First-principles data

crystal; symmetry; system; theory; result; lab value
Ga1 Se4 Ta1; P2/m; -; rev-vdW-DF2; density of states within about 0.2 eV of the Fermi energy 0.281 states/eV per atom; -
cristobalite-type BPO4; I-4; +0.5% uniaxial strain along [100]; r²SCAN; cell volume per atom 11 Å3/atom; unstrained BPO4 (I-4): volume = 10.38 Å³/atom (diffraction)